How well do first-principles methods describe rhombohedral BiFeO3 (R3c)?

Polarization
- calculated, r2SCAN+U, at 0 K, by one route: 103.8 μC/cm²
- calculated, r2SCAN+U: 104 μC/cm²
- calculated, r2SCAN+U+rVV10, at 0 K, by one route: 99.1 μC/cm²
- calculated, r2SCAN, at 0 K, by one route: 107.3 μC/cm²
- experiment: 100 μC/cm² (spontaneous polarisation, perovskite, R3c, remanent polarisation)

Lattice thermal conductivity at 300 K
- calculated, r2SCAN+U: 3.8 W/(m K)
- experiment: 2.17 W/(m K) (thermal conductivity, 295 K, optothermal Raman thermometry)

Density
- calculated, r2SCAN+U: 8.29 g/cm³
- calculated, DFT-PBEsol: 8.586 g/cm³
- calculated, DFT-r2SCAN: 8.34 g/cm³
- calculated, PBE+U: 8.02 g/cm³
- calculated, r2SCAN+rVV10: 8.48 g/cm³
- calculated, r2SCANh: 8.37 g/cm³
- calculated, r2SCAN+U+rVV10: 8.42 g/cm³
- calculated, DFT-HSE06: 8.276 g/cm³
- calculated, DFT-PBE: 8.127 g/cm³
- calculated, HSE06+D3: 8.57 g/cm³
- experiment: 8.33 g/cm³ (rhombohedral R3c, powder, X-ray density, XRD Rietveld)
- experiment: 8.4 g/cm³